revPBE+D3 run on A15 V3Ge (Pm-3n) finished: volume = 12.7 Å3/atom; vs measured: volume 13.65 Å³/atom (diffraction)
optB86b-vdW, Reuss's bound, as under hydrostatic pressure run on LiN3 (C2/m) finished: bulk modulus K = 34 GPa; vs measured: bulk modulus 19.1 GPa (equation of state)